Calculated properties

Nb2Au3 [Fmmm] by LDA -> average DOS within approximately ±0.4 eV of the Fermi level 0.747 states/eV per atom
LiSrSF [P4/nmm, no. 129] by r2SCAN+SOC (remark: doubtful) -> hole eff. mass (directional harmonic avg.) 1.082 m_e
Sc3LuO6 [R3, no. 146] by GGA-PBEsol -> heat of formation -3.59 eV per atom
Sc3S2 [R-3m] by HSE12 -> calculated energy band gap 0.00 eV
InGa3AsBi3 [Amm2, no. 38], +1% biaxial strain in the (001) plane, other dimensions held by r²SCAN -> strain-induced change in total energy 1.923 meV atom⁻¹, mean in-plane stress σ∥ (positive = tensile) 0.962 GPa
CuCsSe [Cmcm, no. 63], +1.2% uniaxial strain along [100] by PBE0+SOC -> volume 38.0 Å3/atom
GaPS2Se2 [C2, no. 5] by vdW-DF-C09 (remark: doubtful: it includes the strain energy of another functional's geometry) -> heat of formation -0.43 eV per atom
Pt3Ag2Cu [P-3m1] by r²SCAN -> volume 15.2 Å3/atom
ordered InAs0.2Sb0.8 [I-4m2, no. 119] by PET-OMAD-S (machine-learned potential) -> heat of formation -0.09 eV per atom
Ca3GeO [Imma, no. 74] by HSE03 -> calculated Eg (direct) 0.487 eV; vs measured: band gap 0.8 eV (powder, diffuse reflectance)
Zn7Se6Te [Imm2] by r2SCAN+D3(BJ)-ATM -> average electron effective mass 0.12 m_e
Cd2CaCs2S4 [C2/m, no. 12] by HSE -> calculated Eg (direct) 2.998 eV
Ba3CaSi8 [R32] by MACE-MPA-0 (machine-learned potential) -> bulk elastic modulus 60 GPa
FrOsF6 [R-3m], -2% biaxial strain in the (10-10) plane by optB86b-vdW+SOC -> maximum spin magnetic moment on a single atom 2.027 μB, magnitude of the largest atomic orbital magnetic moment 0.149 μB
FeCrV4 [P4/mmm, no. 123] by BEEF-vdW -> lowest zone-centre optic mode frequency (negative when imaginary) 118.8 cm^-1
Nb2Pb3O8 [R-3m, no. 166], on the lattice of Ba3Nb2O8 by HSE -> lowest zone-centre optic mode frequency (negative when imaginary) -53.34 cm^-1
KTlS [P21/m] by r²SCAN -> volume 31.8 Å3/atom
PdPt2Y [P4/mmm, no. 123] by N12 -> volume 16.9 Å3/atom
ordered ZnAl1.5In0.5O4 [R-3m, no. 166] by HSE -> calculated energy band gap 4.59 eV
ordered Sn0.375Si0.375Ge0.25 [Cm, no. 8] by r²SCAN -> heat of formation 0.14 eV per atom
ScAlN2 [Pmmn] by DD-RSH-CAM -> calculated Eg (direct) 2.303 eV
Cd6Se2Te3S [C2, no. 5] by optB86b-vdW (remark: doubtful: it includes the strain energy of another functional's geometry) -> heat of formation -0.38 eV per atom
Sn2LaKO6 [Imm2, no. 44] by HSE -> a-axis length 5.728 angstrom, lattice parameter b 8.035 angstrom, c 5.744 angstrom, D_calc 6.425 g/cm3, average nearest-neighbour interatomic distance 2.138 angstrom
LaCN2I [P2_1/m, no. 11] by GGA-PBEsol -> total (electronic + ionic) dielectric constant 15.3
CuNO3 [R-3c, no. 167] by r²SCAN -> lowest zone-centre optic mode frequency (negative when imaginary) 108.3 cm^-1
Al2InPAs2 [Imm2, no. 44] by PBEsol+D3(BJ) -> calculated energy band gap 1.46 eV
ordered Sn0.4Ge0.6S0.4Se0.6 [R3m, no. 160], at 0.5 GPa by GGA-PBEsol -> volume 22.3 Å3/atom
Zr4Ti3NbGe4 [I-42m] by GGA-PBEsol -> average DOS within approximately ±0.4 eV of the Fermi level 0.741 states/eV per atom, G_Hill 63.02 GPa, polycrystalline Young's modulus (Hill) 164.8 GPa, highest Gamma-point phonon wavenumber of the calculated cell 324.0 cm^-1, mixing energy relative to ZrTiGe and ZrNbGe in the P4/nmm structure -5.866 meV atom⁻¹, ν (Hill average) 0.307
MgGa2GeN4 [Pm] by SevenNet-0 (machine-learned potential) (remark: without LO-TO splitting) -> highest optical phonon frequency at Γ 767 cm^-1
ordered AlP0.8Sb0.2 [I-4, no. 82] by r2SCAN+D4 -> heat of formation -0.61 eV per atom
LuO3 [Cmcm, no. 63], +2% biaxial strain in the (001) plane, other dimensions held by optB88-vdW -> average DOS within approximately ±0.2 eV of the Fermi level 1.082 states/eV per atom
HfSeTe [P63mc] by optB88-vdW -> average DOS within approximately ±0.2 eV of the Fermi level 0.163 states/eV per atom